Ga3AlPSb3 in Cm, #8, -1% biaxial strain in the (010) plane
functional: PET-OMat-S (machine-learned potential)
remark: without LO-TO splitting
top optical phonon: 384 cm⁻¹

MgHg2ZnTe4 in Pmm2, #25
functional: r²SCAN
remark: without LO-TO splitting
top optical phonon: 250 cm⁻¹

scheelite-type SrMoO4 in I41/a, +4.5% biaxial strain in the (100) plane, other dimensions held
functional: PBEsol
remark: without LO-TO splitting
top optical phonon: 871 cm⁻¹
observed: unstrained SrMoO4 (I41/a): highest zone-centre phonon 888 cm⁻¹ (spontaneous Raman)

CuInO2 in Pna21, #33
functional: r²SCAN
remark: without LO-TO splitting
top optical phonon: 627 cm⁻¹
observed: CuInO2 (3-layer polytype, R-3m): highest zone-centre phonon 678 cm⁻¹ (powder, Raman)

TiO2-II, -1% biaxial strain in the (001) plane
functional: r²SCAN
remark: without LO-TO splitting
top optical phonon: 835 cm⁻¹
observed: unstrained TiO2 (P42/mnm): highest zone-centre phonon 828 cm⁻¹ (300 K, polarised Raman)

Mn3FeAl4 in P4/mmm, #123
functional: PET-OMat-S (machine-learned potential)
remark: doubtful: it relaxed to a cell whose proportions differ from the given one's by over 8%; without LO-TO splitting
top optical phonon: 343 cm⁻¹

Al5P4As in R3m
functional: GFN1-xTB (tight binding)
remark: without LO-TO splitting
top optical phonon: 428 cm⁻¹

Ti2Si2O7 in C2/m
functional: r²SCAN
remark: doubtful: it relaxed to a cell whose proportions differ from the given one's by over 8%; without LO-TO splitting
top optical phonon: 1173 cm⁻¹

CaLaPTe in R3m, #160
functional: r²SCAN
remark: without LO-TO splitting
top optical phonon: 236 cm⁻¹

CsRbLi4BiSb in Pmm2, #25, at 8 GPa
functional: r²SCAN
remark: without LO-TO splitting
top optical phonon: 473 cm⁻¹

NaLi3Sr2S4 in Cm, #8
functional: PET-MAD-S 1.6 (machine-learned potential)
remark: without LO-TO splitting
top optical phonon: 389 cm⁻¹

TiCu2Al in Fm-3m, +3% uniaxial strain along [110], other dimensions held
functional: PET-OMat-S (machine-learned potential)
remark: without LO-TO splitting
top optical phonon: 280 cm⁻¹

ordered Mg0.5Hg0.5Se in P3m1, #156
functional: r²SCAN
remark: without LO-TO splitting
top optical phonon: 297 cm⁻¹

ordered Sn0.2Ge0.8 in R3m, #160, +1.6% uniaxial strain along [0001], other dimensions held
functional: PET-OMat-S (machine-learned potential)
remark: without LO-TO splitting
top optical phonon: 257 cm⁻¹

Ag2Te in P212121, #19
functional: PBEsol
remark: without LO-TO splitting
top optical phonon: 169 cm⁻¹

Ru2PtPd in P4/mmm, on the lattice of Fe2PtPd
functional: HSE06
remark: without LO-TO splitting
top optical phonon: 211 cm⁻¹